Ti4Cu2AlPt3 (Amm2); EAM (force field); bulk modulus K 135 GPa
Nb2CSi (P63/mmc); PBEsol; bulk modulus K 222 GPa
Ca3IrIn3Ge2 (P-62m); PET-OMAD-S (machine-learned potential); bulk modulus K 64 GPa
Ge9C (Imm2); PET-MAD-S 1.6 (machine-learned potential); bulk modulus K 75 GPa
K4Ag2Au2SeS3 (Imm2); PBEsol; bulk modulus K 38 GPa
Co5Si3 (Cmmm); PBEsol; bulk modulus K 256 GPa
theta-TaN; PET-MAD-S 1.6 (machine-learned potential); bulk modulus K 259 GPa [measured: bulk modulus = 351 GPa (powder, in situ high-pressure X-ray diffraction)]
Co4Ni2Cu (P3m1); r2SCAN; bulk modulus K 211 GPa